Computed values

Measurements on NbN (Fm-3m) find a bulk modulus of 348 GPa. When δ-NbN is calculated with r2SCAN, the bulk modulus B is 325 GPa. We ran PBEsol on TmSeO3F (space group P21/c) and found that its energy to promote an f electron to empty band states (Hubbard-I limit) is 7.3 eV. When Pd2Sr3P3 (space group Cmcm) is calculated with r2SCAN, the magnetic moment per atom is 0.0 μB/atom. When GeSi7 (space group I-43m) is calculated with r2SCAN, the V/N is 20 Å³ per atom. When the Pt8PdTc2 (51-1) surface (space group C2/m) is calculated with r2SCAN, the γ_surf is 1.9 J m-2. When Cd3TeS2 (space group Cc) is calculated with r2SCAN, the density is 5.17 g/cc, the E_compound − E_competing phases is 23 meV atom⁻¹ and the E_coh per atom is 2.60 eV atom⁻¹. We ran r2SCAN on Ca2ZnN (space group Cmcm) and found that its bulk modulus B is 47 GPa. We ran r²SCAN+rVV10 on the ordered Mg0.5Cd0.5Se (320) surface (space group Pna21) and found that its γ_surf is 0.5 J m-2.